Calculated properties

Within DFT-LDA, TiInF6 [R-3] (remark: doubtful: it relaxed to a cell whose proportions differ from the given one's by over 8%) is found to have a total magnetic moment per atom of 0.00 μB/atom.
Within r2SCAN meta-GGA, BaPbScTiO6 [F-43m] (remark: doubtful) is found to have a total magnetic moment per atom of 0.10 μB/atom.
Within HSE06 hybrid DFT, Ru3CoCu6Al2 [Cm] (+4.5% uniaxial strain along [010]) is found to have a total magnetic moment per atom of 0.35 μB/atom.
Mn$_2$Ag$_5$Sb [I4mm] was studied in DFT (PBEsol), where its total magnetic moment per atom equals 0.00 μB/atom.
inverse Heusler Mn2CoAl [F-43m] was studied in TASK, where its total magnetic moment per atom equals 2.00 μB/atom. In experiments on it, the saturation moment per atom is 0.4875 μB (polycrystal, 5 K, SQUID).
Within DFT (PBEsol), CsCuCoS2 [I-4m2] is found to have a total magnetic moment per atom of 0.53 μB/atom.
Cs2MnF2I4 [I4/mmm] was studied in BEEF-vdW, where its total magnetic moment per atom equals 0.34 μB/atom.
FeAu [Pm-3m] was studied in r2SCAN+SOC (remark: not the ground state), where its total magnetic moment per atom equals 1.61 μB/atom.
Ag$_3$V [I4/mmm] was studied in HISS (remark: not the ground state), where its total magnetic moment per atom equals 0.92 μB/atom.
Within r2SCAN+SOC, CsCl-type CoSi [Pm-3m] (+1.6% uniaxial strain along [001]) is found to have a total magnetic moment per atom of 0.45 μB/atom.
Co$_5$Mn$_4$ [I4/mmm] was studied in GAM, where its total magnetic moment per atom equals 2.57 μB/atom.
MnCu4S5 [I-4] (+2% biaxial strain in the (001) plane) was studied in BEEF-vdW (remark: doubtful: the smearing may have much effect on the result), where its total magnetic moment per atom equals 0.11 μB/atom.
1T-CrS$_2$ was studied in rev-vdW-DF2, where its total magnetic moment per atom equals 0.69 μB/atom.
Within WC, PdAu$_2$Co [P4/mmm] is found to have a total magnetic moment per atom of 0.49 μB/atom.
VBaCl$_6$ [R$\bar{3}$] (↑↑↓ spin order) was studied in r2SCAN meta-GGA, where its total magnetic moment per atom equals 0.04 μB/atom.
Within rev-vdW-DF2, Ni$_5$Pt$_7$ [Pmm2] is found to have a total magnetic moment per atom of 0.41 μB/atom.
Cu$_2$Pt$_3$Fe [P4/mmm] was studied in DFT (PBEsol), where its total magnetic moment per atom equals 0.66 μB/atom.
MoVS$_2$Se$_2$ [R3m] (under biaxial strain of -2.4% in the (0001) plane, other dimensions fixed) was studied in HSE06+D3(BJ), where its total magnetic moment per atom equals 0.17 μB/atom.
TiCu$_2$O$_4$ [Fd$\bar{3}$m] was studied in optB88-vdW (remark: doubtful: the run may have ended in a false, metastable or unconverged electronic or spin state), where its total magnetic moment per atom equals 0.00 μB/atom.
Al$_5$CoPt$_4$ [P4/mmm] (sheared by +4.5% between the [001] and [100] axes) was studied in BLYP, where its total magnetic moment per atom equals 0.07 μB/atom.
Within HISS, UCu2P2 [P-3m1, No. 164] (biaxially strained by +2.25% in the (10-10) plane) is found to have a total magnetic moment per atom of 0.40 μB/atom.
Within DFT (PBEsol), Co3Pt3Cu [Cm] is found to have a total magnetic moment per atom of 0.91 μB/atom.
Within HSE06 hybrid DFT, MnCuIn$_2$S$_4$ [Pmm2] is found to have a total magnetic moment per atom of 0.55 μB/atom.
VMgBr$_6$ [R$\bar{3}$] (ε$_{biax}$ = +1.5% in the (0001) plane) was studied in HSEsol, where its total magnetic moment per atom equals 0.12 μB/atom.
VZrS2Se2 [P-3m1] was studied in HSE06 hybrid DFT, where its total magnetic moment per atom equals 0.17 μB/atom.
CuCoTi$_4$ [P4/mmm] (ε$_{biax}$ = +1% in the (110) plane) was studied in SCAN+rVV10, where its total magnetic moment per atom equals 0.13 μB/atom.
Within vdW-DF-cx, U2Mn [P6/mmm] is found to have a total magnetic moment per atom of 0.37 μB/atom.
Co$_3$RhC [Pm$\bar{3}$m] was studied in r2SCAN meta-GGA, where its total magnetic moment per atom equals 1.31 μB/atom.
CeK$_3$Sb$_2$S$_8$ [P2$_1$/c] was studied in r2SCAN meta-GGA, where its total magnetic moment per atom equals 0.07 μB/atom.
Within r2SCAN meta-GGA, FeRuBa$_2$O$_6$ [I4/mmm] is found to have a total magnetic moment per atom of 0.80 μB/atom.
Within BLYP, RuPtCoAl3 [P4mm, no. 99] is found to have a total magnetic moment per atom of 0.04 μB/atom.
Within SCAN+rVV10, Pt$_2$Ti$_2$VS$_{10}$ [P$\bar{3}$m1] is found to have a total magnetic moment per atom of 0.07 μB/atom.